Calculated properties

With r²SCAN, we obtain for KCrS2 in R-3m (remark: the magnetic order is undecided) a largest atomic moment of 2.85 μB, a magnetisation of 0.43 T and a lead of parallel spins over the best other order of 0.0 meV per magnetic atom. Experimentally, KCrS2 (R-3m) has an ordered moment of 3.04 μB (powder, for Cr, neutron diffraction).

With r²SCAN, we obtain for monoclinic LaEuScZrO6 in No. 7 a volume of 13.5 Å³ per atom.